Formula & Space group & Case & Functional & Result & experimental value \\
\hline
TiTaRuCo$_{5}$ & No. 25 & biaxially strained by -1% in the (100) plane & DFT-r2SCAN & lattice constant a 3.587 Å; lattice constant b 3.666 Å; lattice constant c 7.179 Å; density 10.98 g/cm³; mean distance to the nearest neighbour 2.508 Å; shortest distance from Ti to its first shell of neighbours 2.477 Å & - \\
CdHgZn2Te4 & Cm & - & DFT-PBE & lattice constant a 16.77 Å; lattice constant b 4.513 Å; lattice constant c 7.849 Å; density 6.017 g/cm³; mean distance to the nearest neighbour 2.731 Å; β of the conventional cell 117.6 ° & - \\
WMo3S3Se5 & P3m1 & - & PBE+D3(BJ) & lattice constant a 3.229 Å; lattice constant c 25.01 Å; density 7.080 g/cm³; mean distance to the nearest neighbour 2.467 Å; shortest distance from S to its first shell of neighbours 2.408 Å; longest distance from S to its first shell of neighbours 2.416 Å & - \\
Sc2InAl2N5 & I4/mmm & +2% uniaxial strain along [001] & DFT-PBEsol & lattice constant a 3.099 Å; lattice constant c 22.11 Å; density 5.142 g/cm³; mean distance to the nearest neighbour 2.052 Å; shortest distance from Al to its first shell of neighbours 1.941 Å; longest distance from Al to its first shell of neighbours 2.192 Å & - \\
InTaO2S2 & Cmmm & - & DFT-PBE & lattice constant a 6.752 Å; lattice constant b 8.894 Å; lattice constant c 3.403 Å; density 6.369 g/cm³; mean distance to the nearest neighbour 2.176 Å & - \\
Ca$_{3}$SiGe$_{5}$ & No. 146 & biaxially strained by -1.6% in the (0001) plane & DFT-PBE & lattice constant a 6.872 Å; lattice constant c 15.17 Å; density 4.107 g/cm³; mean distance to the nearest neighbour 2.672 Å; shortest distance from Ge to its first shell of neighbours 2.465 Å; longest distance from Ge to its first shell of neighbours 2.543 Å & - \\
In$_{4}$PAsSb$_{2}$ & No. 160 & - & DFT-PBEsol & lattice constant a 4.424 Å; lattice constant c 43.39 Å; density 5.479 g/cm³; mean distance to the nearest neighbour 2.671 Å & - \\
La$_{2}$Zn$_{17}$ & No. 166 & - & DFT-PBE & lattice constant a 9.132 Å; lattice constant c 13.34 Å; density 7.187 g/cm³; mean distance to the nearest neighbour 2.671 Å; shortest distance from La to its first shell of neighbours 3.178 Å; longest distance from La to its first shell of neighbours 3.494 Å & a = 9.132, c = 13.334 Å (diffraction) \\